DFT results

| crystal | space group | system | experimental value | functional | remark | result |
|---|---|---|---|---|---|---|
| LaAlP2 | P3m1 | - | - | HSE06 | - | theoretical Eg^dir 1.581 eV |
| rhodochrosite (MnCO3) | R-3c | - | ordered moment = 5 μB (calcite, for Mn) | rSCAN | not the ground state | highest spin magnetic moment among all atomic sites 4.302 Bohr magnetons |
| Zr2TiSiO8 | I-4m2 | - | - | SevenNet-l3i5 (machine-learned potential) | - | lowest optical phonon frequency at Γ (imaginary shown as negative) 115.7 cm⁻¹ |
| HfPt2SSe5 | - | sheet, -2% uniaxial strain along a shortest lattice vector | - | MACE-MPA-0 (machine-learned potential) | - | E_strained − E_unstrained 3.126 meV atom⁻¹; 2D uniaxial stress σ (positive in tension) -1.309 N/m |
| Ga3AlN3P | P3m1 | biaxial ε∥ = +1.5%, (0001) plane | - | PBE+D3(BJ) | - | near-Fermi-level density of states (DOS, window half-width ≈ 0.2 eV) 0.059 states/eV per atom |
| LiH | Fm-3m | - | - | HSE06 | doubtful: the k-points may have missed a band edge, or a crossing of bands | theoretical energy gap 3.99 eV |
| SnCd2ZnO4 | P3m1 | - | - | MACE-MPA-0 (machine-learned potential) | - | atomic volume 16.2 A^3/atom |
| Pb2HgSn2Te5 | P4mm | (001) in-plane biaxial strain of +2%, no out-of-plane cell relaxation | - | PBEsol | - | theoretical energy gap 0.00 eV |
| Al3As2P | Cmc21 | - | - | PBEsol | - | formation energy -0.48 eV/atom |
| ordered Ge0.25Si0.75O2 | P312 | - | - | WC | - | theoretical energy gap 4.44 eV |
| Mn2CoPtNi4 | Pmm2 | - | - | PBE | - | net magnetic moment μ 1.13 μB/atom |
| LiGaSSe | - | atomically thin sheet, same cell size and shape as InGaSSe | - | HSE06 | doubtful | ionization energy 6.29 eV |
| Li4CS6O | P31m | - | - | PBE | - | atomic volume 15.8 A^3/atom |
| chromium disilicide | P6_422 | - | formation enthalpy = -23 kcal/mol (298 K) | PET-OMat-S (machine-learned potential) | - | formation energy -0.34 eV/atom |
| niobium disulfide | P4_2/mnm | - | - | PBEsol | - | near-Fermi-level density of states (DOS, window half-width ≈ 0.2 eV) 0.522 states/eV per atom |
| GeBrI | - | atomically thin sheet | - | HSE06@PBE | doubtful | electron affinity χ 3.67 eV |
| MoSSe | P-6m2 | -2.25% biaxial strain in the (0001) plane | - | LDA | - | average electron effective mass 0.44 m0 |
| magnesium metasilicate | C2/m | biaxial ε∥ = -1%, (001) plane | - | PBEsol | - | average electron effective mass 0.39 m0 |
| silica | C2/c | (001) in-plane biaxial strain of -2.25%, no out-of-plane cell relaxation | unstrained SiO2 (P42/mnm): optical gap = 8.75 eV (single crystal, 290 K, optical absorption threshold) | HSE06 | - | theoretical Eg^dir 7.459 eV |
| Cu2Ag4GaSi | R-3m | - | - | SevenNet-l3i5 (machine-learned potential) | - | lowest optical phonon frequency at Γ (imaginary shown as negative) 27.31 cm⁻¹ |
| CoGe2 | Cmmm | - | - | LDA | - | near-Fermi-level density of states (DOS, window half-width ≈ 0.2 eV) 0.664 states/eV per atom |
| epsilon-indium monoselenide | - | - | band gap = 1.31 eV (4 K, near-band-edge photoluminescence peak) | GW (G0W0 from PBEsol) | - | theoretical Eg^dir 0.769 eV |
| TaWMoP3 | Cm | biaxial ε∥ = -1%, (100) plane | - | LDA | - | near-Fermi-level density of states (DOS, window half-width ≈ 0.2 eV) 0.491 states/eV per atom |
| Ru2PtNi | P4mm | (001) in-plane biaxial strain of +2.4%, no out-of-plane cell relaxation | - | PBEsol | - | near-Fermi-level density of states (DOS, window half-width ≈ 0.2 eV) 1.369 states/eV per atom; Fermi velocity averaged over the Fermi surface 3.361 10⁵ m/s; E_strained − E_unstrained 29.29 meV atom⁻¹; avg. in-plane stress (+ = tension) 13.71 GPa |